Computed values

[r2SCAN+D3(BJ)-ATM] TiV2Si6 (C222, orthorhombic): average volume per atom = 12.8 Å³ per atom
[r²SCAN] CsNiI3 (P63/mmc, hexagonal) (remark: not the ground state): average volume per atom = 38.8 Å³ per atom [measured: volume = 36.41 Å³/atom (100 K, diffraction)]
[r²SCAN] Ta2MoGa2 (P4/mbm, tetragonal): average volume per atom = 16.0 Å³ per atom
[EAM (force field)] Pt2Al (Pnma) (remark: doubtful: it relaxed to a cell whose proportions differ from the given one's by over 8%): average volume per atom = 15.0 Å³ per atom
[r²SCAN] Mg3PdCu (Cmcm, orthorhombic): average volume per atom = 16.8 Å³ per atom
[HSE06] ordered Cs0.5K0.5CaSb (P4mm, tetragonal): average volume per atom = 41.8 Å³ per atom
[rev-vdW-DF2] AlInGa4SeS5 (Cm, monoclinic): average volume per atom = 23.2 Å³ per atom
[r²SCAN] AlGaBi2V4O16 (P1): average volume per atom = 11.5 Å³ per atom
[rev-vdW-DF2] Hf2PtS2Te4 (Cm): average volume per atom = 26.6 Å³ per atom
[HSE06] ordered ZnGeTe0.25Se0.75 (P3m1, trigonal) (remark: doubtful: this method may have relaxed the cell to another structure than the given one): average volume per atom = 24.2 Å³ per atom
[PBEsol] Au4In2SnSb (I4/mmm): average volume per atom = 22.4 Å³ per atom
[BEEF-vdW] ordered TaNbSe1.5S1.5 (Pm, monoclinic): average volume per atom = 19.6 Å³ per atom
[PET-OMat-S (machine-learned potential)] Na4Y2ScInSe8 (C2/m): average volume per atom = 25.2 Å³ per atom
[PBEsol] Cu3AgHg2Si2Se4Te4 (C2): average volume per atom = 25.5 Å³ per atom
[PET-OMat-S (machine-learned potential)] Zr4GeC2As (P-6m2): average volume per atom = 16.6 Å³ per atom
[HSE03] Ti2TaSi4Ge2 (C2, monoclinic): average volume per atom = 14.6 Å³ per atom
[r²SCAN] Y4Cu3AgSe8 (P3m1, trigonal): average volume per atom = 23.9 Å³ per atom
[PET-OMat-S (machine-learned potential)] MgCuSb (P63mc): average volume per atom = 20.0 Å³ per atom [measured: MgCuSb (F-43m): volume = 19.55 Å³/atom (diffraction)]
[SevenNet-l3i5 (machine-learned potential)] Y2S2Se (Immm): average volume per atom = 28.0 Å³ per atom
[PBEsol] FeCuPd8Pt (Cm, monoclinic): average volume per atom = 14.1 Å³ per atom
[PBEsol] Mg5Pt6In (Immm, orthorhombic): average volume per atom = 15.7 Å³ per atom
[N12] Ca2AgInSe4 (I-42m, tetragonal): average volume per atom = 31.0 Å³ per atom
[PET-MAD-S 1.6 (machine-learned potential)] V7WMo4Pd4 (I4mm, tetragonal): average volume per atom = 14.5 Å³ per atom
[PBEsol] Fe3S4 (P63/m, hexagonal): average volume per atom = 14.8 Å³ per atom [measured: Fe3S4 (R-3m): volume = 17.13 Å³/atom (diffraction)]
[PET-MAD-S 1.6 (machine-learned potential)] CaScSe2 (R-3m): average volume per atom = 22.9 Å³ per atom
[r²SCAN] Hf2FeCoNi5 (P-1): average volume per atom = 12.7 Å³ per atom
[PBEsol] DyAgTe2 (P-421m): average volume per atom = 28.4 Å³ per atom
[r2SCAN+D3(BJ)+SOC] ZrPdGe (Pnma, orthorhombic): average volume per atom = 16.9 Å³ per atom
[r²SCAN] La3Fe2B2N3 (I4/mmm, tetragonal): average volume per atom = 14.4 Å³ per atom
[r2SCAN+D3(BJ)] ScClI2 (C2/m): average volume per atom = 35.8 Å³ per atom
[PET-OMat-S (machine-learned potential)] EuHCl (P4/nmm): average volume per atom = 18.8 Å³ per atom
[Stillinger-Weber (force field)] CdHgS2 (Pna21): average volume per atom = 25.0 Å³ per atom